How well do first-principles methods describe CsH3PO3F (P21/c)?

Volume: experiment: 13.86 Å³/atom (diffraction) | calculated: r2SCAN+rVV10 13.34 Å³/atom